DFT results

At the DFT (LDA) level, the (11-20) surface of CdZn4SeTe4 (space group R3m) (8.6 Å film) (remark: doubtful: it includes the strain energy of another functional's geometry) shows a γ<sub>surf</sub> of 0.4 J/m^2.

At the HSE06+D3(BJ) level, a two-dimensional (2D) nanosheet of monoclinic TaSn<sub>2</sub>S<sub>4</sub>Se<sub>2</sub> (space group Cm, monoclinic) (layer count 2) shows a computed band gap of 0.0 eV.

According to DFT-HSE06, K2NiF4-type C2S has a computed band gap of 6.1 eV.

According to PET-OMAD-S (machine-learned potential), the point defect Pd<sub>Cu</sub> (10-fold site) in monoclinic Ir<sub>2</sub>Cu<sub>3</sub>Al<sub>5</sub> (space group C2/m, monoclinic) (1/12 substitution) has a substitutional energy of -0.9 eV.

In the lab, bulk AgAlTe2 (I-42d) shows a band gap of 2.3 eV. At the DFT-HSE06 level, the (1 0 0) facet of orthorhombic AgAlTe<sub>2</sub> (silver aluminium telluride) (space group Pmn2<sub>1</sub>, orthorhombic) (thickness t = 8.8 Å) shows a computed band gap of 2.2 eV.

At the DFT-PBEsol level, tetragonal Mg<sub>2</sub>Cd<sub>2</sub>ZnTe<sub>5</sub> (space group I-4m2, tetragonal) shows a bulk modulus K of 41 GPa.

According to PET-OMat-S (machine-learned potential), monoclinic Cu<sub>8</sub>Pt<sub>3</sub> (space group C2/m, monoclinic) has a Hill-averaged shear modulus G<sub>H</sub> of 52.01 GPa, a VRH Young's modulus of 141.6 GPa, a highest zone-center phonon frequency of the computed cell of 219.9 1/cm, a Poisson's ratio (Hill) of 0.361, an isotropic aggregate V<sub>P</sub> of 4.333 km s⁻¹ and an aggregate shear-wave velocity V<sub>S</sub> of 2.021 km s⁻¹.

At the AM05 level, a neutral Si vacancy (site 4 of 6) in Sn3GeSi6 (space group Cm) (30-atom cell) shows a computed HOMO-LUMO energy gap ΔE<sub>HL</sub> of 0.000 eV.

In the lab, Ga4PAs3 (alloy, F-43m) shows a band gap of 1.72 eV (film, photoluminescence). At the DD-r2SCANH level, tetragonal Ga<sub>4</sub>PAs<sub>3</sub> (space group P-4m2, tetragonal) shows a computed largest spacing between adjacent energy levels near the Fermi level of 1.734 eV and a computed HOMO-LUMO energy gap ΔE<sub>HL</sub> of 1.734 eV.

According to r2SCAN+SOC, tetragonal PtTe(1 0 1) (space group P4<sub>2</sub>/mmc, tetragonal) (thickness t = 10.2 Å) has a CBM depth below vacuum of 5.0 eV.

According to DFT-PBEsol, tetragonal Au<sub>2</sub>Cu<sub>2</sub>Sn (space group P4/mbm, tetragonal) has a bulk modulus K of 132 GPa.

According to DFT-r2SCAN, the (0001) facet of hexagonal HfGe<sub>2</sub> (hafnium digermanide) (space group P6<sub>2</sub>22, hexagonal) (thickness t = 7.0 Å) (remark: doubtful) has a density of states within about 0.2 eV of the Fermi energy of 0.618 states/eV per atom.